Simulation summary

r2SCAN+D3(BJ) predicts that delafossite ScAgO2 has a calculated energy gap of 2.53 eV. Experimentally, ScAgO2 (R-3m) has an optical gap of 3.8 eV (powder, diffuse reflectance).